orthorhombic MnFeGe [Cmcm]; SevenNet-0 (machine-learned potential); atomic volume: 12.4 Å^3/atom
Zr4RuAlC2 [P-6m2], (11-20) surface, 8.1 Å film; PET-OMat-S (machine-learned potential); E_surf: 1.68 J/m^2
monoclinic YAgSnTe3 [P21/m]; PBEsol; electron band mass: 0.24 mₑ
delafossite silver aluminium oxide [R-3m], Mo on the Al site (Mo_Al), site fraction 1/7; HSE06; calculated largest energy gap near the Fermi level: 1.372 eV; calculated ε(lowest unoccupied) − ε(highest occupied): 1.372 eV; total magnetization of the cell: 3 Bohr magnetons [measured: undoped AgAlO2 (3-layer polytype, R-3m): band gap = 3.2 eV (powder, diffuse reflectance)]